DFT results

rhombohedral MoB₂, (0001) plane strained biaxially by +0.5% / r²SCAN / V/N: 9.2 Å3/atom [observed: unstrained MoB2 (P6/mmm): volume = 8.27 Å³/atom (diffraction)]
Be [P6₃/mmc] / PBEsol / V/N: 7.8 Å3/atom [observed: volume = 8.11 Å³/atom (diffraction)]
Cu, external pressure of 3 GPa / r²SCAN / V/N: 11.2 Å3/atom [observed: Cu (Fm-3m) at ambient pressure: volume = 11.81 Å³/atom (diffraction)]
NaSnN [P63mc] / PBEsol / V/N: 17.3 Å3/atom [observed: volume = 17.44 Å³/atom (220 K, diffraction)]
beta-cristobalite SiO₂ [I4̄2d], [001] axis strained uniaxially by -1% / PBEsol / V/N: 15.3 Å3/atom [observed: unstrained SiO2 (P3121): volume = 12.58 Å³/atom (diffraction)]
rhombohedral perovskite AlLaO₃, external pressure of 4.5 GPa / PET-OMAD-S (machine-learned potential) / V/N: 10.7 Å3/atom [observed: AlLaO3 (R-3c) at ambient pressure: volume = 10.85 Å³/atom (diffraction)]
rock-salt MgS [Fm-3m], at 15 GPa / PET-OMAD-S (machine-learned potential) / V/N: 15.0 Å3/atom [observed: MgS (Fm-3m) at ambient pressure: volume = 17.61 Å³/atom (diffraction)]
ordered Sc₀.₅Ga₀.₅N [R3̄m] / PBE / V/N: 10.7 Å3/atom
rock-salt LuS [Fm3̄m] / MACE-MPA-0 (machine-learned potential) / V/N: 19.7 Å3/atom [observed: volume = 18.85 Å³/atom (diffraction)]
rock-salt BaSe [Fm3̄m], [111] axis strained uniaxially by -2% / PBEsol / V/N: 35.1 Å3/atom [observed: unstrained BaSe (Fm-3m): volume = 35.94 Å³/atom (diffraction)]
cristobalite-type BAsO₄, (001) plane strained biaxially by +1.5% / PBEsol / V/N: 11.8 Å3/atom [observed: unstrained BAsO4 (I-4): volume = 11.26 Å³/atom (diffraction)]
ZnCuN [F4̄3m] / PBEsol / V/N: 10.7 Å3/atom